{"formula": "solid solution of 40 mol% AlSb in GaSb, Be-doped at a level of 10^19.5 cm⁻³, grown under hydrogen (10^−3 bar, 450 °C, anion share 0.85) and thermally annealed at 350 °C", "xc": "Our DFT code (r2SCAN)", "log10 of the holes per cm³": 19.50, "log10 of the compensating charge per cm³": 12.74, "log10 of the solubility per cm³": 20.15, "supersaturation [eV]": -0.248}
{"formula": "LaIr3B2(10-1) surface", "sg": "No. 12", "xc": "DFT (r2SCAN)", "surface energy [J/m²]": 1.47}
{"formula": "La3Pb(111) surface", "sg": "No. 221", "xc": "DFT (PBE)", "work function [eV]": 3.08}
{"formula": "CsCl-type CoBe", "experiment": "volume 8.85 Å³/atom (diffraction)", "xc": "DFT (PBE)", "volume [Å³ per atom]": 8.7}
{"formula": "LaAlSi3(112) surface", "sg": "No. 107", "xc": "DFT (r2SCAN)", "surface energy [J/m²]": 0.78}
{"formula": "KLaBe4N4", "sg": "No. 124", "xc": "hybrid DFT (HSE06)", "computed band gap [eV]": 2.91}
{"formula": "LaYAl2O6", "sg": "R32", "xc": "r2SCAN, of the electrons alone, at long wavelengths", "refractive index": 2.040, "birefringence": 0.033}
{"formula": "LaFeGe3", "sg": "I4mm", "xc": "DFT (PBE)", "magnetic moment [μB per atom]": 0.00}
{"formula": "Rb2SF6", "sg": "No. 225", "xc": "r2SCAN+rVV10", "magnetic moment [μB per atom]": 0.00}
{"formula": "KGaGeTe4", "sg": "I-4", "xc": "DFT (r2SCAN)", "volume [Å³ per atom]": 37.9}
{"formula": "BaIr2Ga2", "sg": "I4/mmm", "case": "(001) surface", "xc": "DFT (PBE)", "work function [eV]": 1.93}
{"formula": "ZrS3", "sg": "P21/m", "xc": "r2SCAN+rVV10", "barrier to sliding [meV/Å²]": 3.13, "barrier to sliding, at the harder gap if there are two [meV/Å²]": 3.13}
{"formula": "Ca2SmMg4Ge4(001) surface", "sg": "No. 71", "xc": "DFT (r2SCAN)", "surface energy [J/m²]": 0.81}
{"formula": "Ti4Sn2C3", "sg": "No. 164", "xc": "DFT (r2SCAN)", "formation energy [eV per atom]": -0.73}
{"formula": "NbN electrode on a HfO2/SiO2 gate dielectric (1.4 nm/1 nm) with oxygen, contact and second planes containing respectively 3 nitrogen, 4 hafnium and 1 boron", "xc": "Our DFT code (PBE)", "threshold voltage [V]": -0.432, "channel charge [10¹²/cm²]": 15.6, "effective work function [eV]": 3.78, "work of separation [J/m²]": 7.64}
{"formula": "GaAs (1 µm, 1e15 cm⁻³ doping)", "xc": "diode avalanche simulation with ionisation coefficients from HSE06-matched PBE bands and PBE phonons", "breakdown voltage [V]": 30.7}
{"formula": "CoSbSe", "sg": "No. 14", "xc": "r2SCAN+rVV10", "volume [Å³ per atom]": 18.3}
{"formula": "RbTh4As5", "sg": "No. 166", "xc": "DFT (PBE)", "volume [Å³ per atom]": 29.9}
{"formula": "Pb7ZnI16", "sg": "Cm", "case": "no spin", "xc": "rev-vdW-DF2", "formation energy [eV per atom]": -0.60}
{"formula": "Co2PtCu", "sg": "No. 164", "xc": "DFT (r2SCAN)", "formation energy [eV per atom]": -0.08}
{"formula": "SnS containing 10^18.72 Tl atoms/cm³, grown at 400 °C and anion richness 1 (0 = anion-poor, 1 = anion-rich)", "xc": "VASP (PBEsol with hybrid band edges)", "remark": "an upper limit", "log10 of the compensating charge per cm³": 12}
{"formula": "Ba2EuPt2", "sg": "No. 164", "xc": "DFT (PBE)", "magnetic moment [μB per atom]": 0.00}
{"formula": "SrSi2O5", "sg": "No. 31", "xc": "r2SCAN+rVV10", "density [g/cm³]": 3.40, "cohesive energy [eV/atom]": 6.42}
{"formula": "TiTa3Cu2", "sg": "No. 99", "xc": "DFT (r2SCAN)", "formation energy [eV per atom]": -0.02}
{"formula": "Zr5CuSn3(11-22) surface", "sg": "No. 193", "xc": "DFT (r2SCAN)", "work function [eV]": 3.85}
{"formula": "HfO2: monoclinic HfO2 with 1 C and 2 N added, and 2 O removed, structure 74b7f8", "xc": "Our DFT code (PBEsol)", "energy from the start [eV]": -0.21}
{"formula": "ZnTe, doped with 10^16.89 cm⁻³ P, grown at 450 °C with anion share 0.31", "xc": "VASP (PBEsol)", "remark": "an upper limit", "log10 of the compensating charge per cm³": 12}
{"formula": "LiSrPt", "sg": "No. 194", "xc": "DFT (PBE)", "volume [Å³ per atom]": 23.3}
{"formula": "RaAuBi", "sg": "P-6m2", "xc": "r2SCAN+rVV10", "magnetic moment [μB per atom]": 0.00}
{"formula": "kyanite-type Al2GeO5", "sg": "P-1", "xc": "DFT (r2SCAN)", "magnetic moment [μB per atom]": 0.00}
{"formula": "diamond NV⁻ colour centre with germanium in the cap position and strain components of −2%, −0.5% and −0.5%", "xc": "r2SCAN energies of spin-polarised determinants", "zero-spin state above the triplet [eV]": 0.17}
{"formula": "RuRhAs2", "sg": "No. 31", "xc": "DFT (r2SCAN)", "volume [Å³ per atom]": 15.4}